Volume: theory against experiment

B1 DyAs
- calculated, HSE06 hybrid DFT: 24.42 Å³/atom
- calculated, PBE0: 24.45 Å³/atom
- calculated, DFT (PBE): 24.6 Å³/atom
- calculated, DFT-LDA: 22.84 Å³/atom
- calculated, DFT (PBEsol): 23.54 Å³/atom
- experiment: 24.14 Å³/atom (diffraction)

C15 TaCo2
- calculated, vdW-DF-cx: 12.26 Å³/atom
- calculated, r2SCAN meta-GGA: 12.84 Å³/atom
- calculated, HSE06 hybrid DFT: 13.6 Å³/atom
- calculated, DFT (PBE): 12.67 Å³/atom
- calculated, OFR2: 12.21 Å³/atom
- experiment: 12.59 Å³/atom (diffraction)

LaGeBO5 stillwellite (P31)
- calculated, r2SCAN meta-GGA: 12.2 Å³/atom
- calculated, r2SCAN+rVV10: 12.08 Å³/atom
- calculated, HSE06 hybrid DFT: 12.16 Å³/atom
- experiment: 12.23 Å³/atom (diffraction)

LiOH·H2O (C2/m)
- calculated, r2SCAN+D3(BJ): 7.146 Å³/atom
- calculated, rev-vdW-DF2: 7.537 Å³/atom
- calculated, DFT-LDA: 6.735 Å³/atom
- calculated, r2SCAN meta-GGA: 7.48 Å³/atom
- calculated, HSE06 hybrid DFT: 7.67 Å³/atom
- experiment: 7.59 Å³/atom (diffraction)

C2H3KS3 (P21/c)
- calculated, r2SCAN+rVV10: 17.39 Å³/atom
- experiment: 17.98 Å³/atom (200 K, diffraction)

Cs2CuBr4 (Pnma)
- calculated, r2SCAN meta-GGA: 37.99 Å³/atom
- calculated, r2SCAN+U+rVV10: 36.11 Å³/atom
- calculated, r2SCAN+rVV10: 36.08 Å³/atom
- experiment: 37.30 Å³/atom (diffraction)
- experiment: 37.52 Å³/atom (diffraction)

KBaPO4 (Pnma)
- calculated, r2SCAN meta-GGA: 15.6 Å³/atom
- calculated, r2SCAN+rVV10: 15.31 Å³/atom
- experiment: 15.55 Å³/atom (diffraction)

C6H2N2TeBr2 (P21/c)
- calculated, r2SCAN meta-GGA: 16.35 Å³/atom
- experiment: 15.43 Å³/atom (173 K, diffraction)

KCoO2 (P4/nmm)
- calculated, r2SCAN+U: 14.27 Å³/atom
- calculated, r2SCAN+rVV10: 13.95 Å³/atom
- calculated, HSE06 hybrid DFT: 14.38 Å³/atom
- calculated, DFT (PBE): 14.66 Å³/atom
- calculated, r2SCAN meta-GGA: 14.17 Å³/atom
- experiment: 14.36 Å³/atom (diffraction)

vacancy-ordered double perovskite Cs2PtCl6 (Fm-3m)
- calculated, DFT (PBEsol): 29.44 Å³/atom
- calculated, r2SCAN meta-GGA: 30.68 Å³/atom
- calculated, MACE-MPA-0 (machine-learned potential): 34 Å³/atom
- calculated, DFT (PBE): 32.77 Å³/atom
- calculated, SevenNet-l3i5 (machine-learned potential): 32.6 Å³/atom
- experiment: 29.35 Å³/atom (diffraction)
- experiment: 29.41 Å³/atom (diffraction)

C7H5ClN4 (P-1)
- calculated, r2SCAN+rVV10: 10.86 Å³/atom
- experiment: 11.77 Å³/atom (296 K, diffraction)

C15 LaOs2
- calculated, PET-OMat-S (machine-learned potential): 19.49 Å³/atom
- calculated, DFT (PBEsol): 18.73 Å³/atom
- calculated, r2SCAN meta-GGA: 19.2 Å³/atom
- calculated, HSE06 hybrid DFT: 18.96 Å³/atom
- calculated, DFT (PBE): 19.42 Å³/atom
- experiment: 19.29 Å³/atom (diffraction)

C3H6O2 (P21/c)
- calculated, r2SCAN+rVV10: 8.2 Å³/atom
- experiment: 9.15 Å³/atom (diffraction)

NaMo2O2(PO4)(P2O7) (P-1)
- calculated, r2SCAN+U: 13.37 Å³/atom
- experiment: 12.98 Å³/atom (diffraction)

KSr4(BO3)3 (Ama2)
- calculated, r2SCAN meta-GGA: 13.38 Å³/atom
- experiment: 13.40 Å³/atom (295 K, diffraction)
- experiment: 13.34 Å³/atom (296 K, diffraction)

V3S (I-42m)
- calculated, r2SCAN meta-GGA: 12.49 Å³/atom
- calculated, PET-OMAD-S (machine-learned potential): 12.18 Å³/atom
- calculated, DFT (PBEsol): 12.22 Å³/atom
- calculated, r2SCAN+rVV10: 12.4 Å³/atom
- calculated, DFT (PBE): 12.66 Å³/atom
- experiment: 12.86 Å³/atom (diffraction)